Simulation summary

- cubic Laves phase Ir2Ca: PET-OMAD-S (machine-learned potential) average volume per atom 17.5 Å3/atom
- Cd2AgAu in No. 225: PET-OMAD-S (machine-learned potential) average volume per atom 18.1 Å3/atom; vs lab value: volume 18.35 Å³/atom (diffraction)